First-principles data

| formula | symmetry | case | experimental value | method | remark | result |
|---|---|---|---|---|---|---|
| HfCrNO | No. 160 | same cell size and shape as HfTiNO | - | PBEsol | - | magnetic moment 0.25 μ_B/atom |
| Sc2InAl3N6 | Amm2 | +1% biaxial strain in the (001) plane | - | PBE | doubtful | longest Al bond length in the first coordination shell 2.221 Å |
| Mg3Cd4HgTe8 | Pm | - | - | MACE-MPA-0 (machine-learned potential) | without LO-TO splitting | highest optical phonon frequency at Γ 235 cm-1 |
| tetragonal cesium superoxide | - | -2.4% (001) biaxial strain | unstrained CsO2 (I4/mmm): volume = 24.55 Å³/atom (diffraction) | PBEsol | - | atomic volume 21.3 Å³ per atom |
| ordered Ge0.125Si0.875 | No. 215 | - | - | GFN1-xTB (tight binding) | - | atomic volume 22.3 Å³ per atom |
| ScGa2AlO6 | No. 148 | ordered, space group R-3, 100% unlike pairs | - | PBEsol | doubtful: it includes the strain energy of another functional's geometry | formation energy per atom -2.65 eV/atom |
| ordered Mg0.5Zn0.5Se | No. 160 | - | - | MACE-MPA-0+D3(BJ) (machine-learned potential) | - | formation energy per atom -0.95 eV/atom |
| ordered Sc0.5In0.5N | No. 166 | uniaxially strained by -1.5% along [0001] | - | SevenNet-0 (machine-learned potential) | - | energy relative to the unstrained structure 2.043 meV per atom; axial stress under uniaxial loading (tensile positive) -3.539 GPa |
| platinum diselenide (PtSe2) | - | 2D slab, in-plane uniaxial ε = +1%, ⊥ shortest lattice translation | - | PBEsol+SOC | - | electron affinity χ 4.36 eV |
| WMoSTe3 | No. 44 | -1% (010) biaxial strain | - | LDA | - | atomic volume 22.4 Å³ per atom |
| TiSnS2Se2 | - | 2D slab | - | PBEsol | - | vacuum work function 5.93 eV |
| Mg2ZnSTe2 | No. 156 | - | - | HSEsol | - | calculated E_g 1.38 eV |